Computed values

Ta3Mo3Pt2 [R32] was studied in HSE06, where its D(E) averaged from about 0.2 eV below to about 0.2 eV above E_F equals 0.750 states/eV per atom.

Experiment gives Rb2ZnCl4 (Pnma) a volume of 30.21 Å³/atom (diffraction). Within r²SCAN+D3(BJ)-ATM, Rb₂ZnCl₄ [I4/mmm] is found to have a mean atomic volume of 27.8 Å³ per atom.

V2CuSi [P4/mmm] was studied in RPA@r²SCAN, where its E_f equals -0.22 eV/atom.

Within PET-OMat-S (machine-learned potential), CaYCuSi [F-43m] is found to have a lowest zone-center optical phonon frequency (negative if imaginary) of 87.96 cm^-1.

LiLaSe2 [P-3m1] was studied in PBEsol, where its computed E_gap equals 1.69 eV.

Within r²SCAN+D3(BJ)-ATM, WPd₃ [I4/mmm] (external pressure of 10 GPa) is found to have a mean atomic volume of 14.2 Å³ per atom.

Cd₃HgZn₂Te₆ [P3m1] (external pressure of 1.5 GPa) was studied in Stillinger-Weber (force field), where its lowest zone-center optical phonon frequency (negative if imaginary) equals 23.66 cm^-1.

ordered Sn₀.₁₂₅Si₀.₈₇₅ [Cm] was studied in r²SCAN (remark: without LO-TO splitting), where its highest optical phonon frequency at Γ equals 506 cm^-1.

Within HSE06+D3(BJ), ordered TaSnS₃.₅Se₀.₅ [P3m1] is found to have an E_f of -0.85 eV/atom.

Within r²SCAN+D3(BJ), Hf₂TiS₂Se₄ [P3m1] (-1.5% equibiaxial strain in (0001)) (remark: without LO-TO splitting) is found to have a highest optical phonon frequency at Γ of 337 cm^-1.

Experimentally, unstrained LaNbO4 (monoclinic fergusonite, C2/c) has a band gap of 4.35 eV (powder, UV-vis diffuse reflectance). fergusonite LaNbO₄ [C2/c] (+2.4% (001) biaxial strain, out-of-plane dimension fixed) was studied in r²SCAN, where its computed direct gap E_g,dir equals 4.476 eV.

ordered Cs₀.₂₅Rb₀.₅K₀.₂₅H [P4/mmm] (-4.5% (001) biaxial strain, out-of-plane dimension fixed) was studied in N12, where its lowest zone-center optical phonon frequency (negative if imaginary) equals 23.89 cm^-1.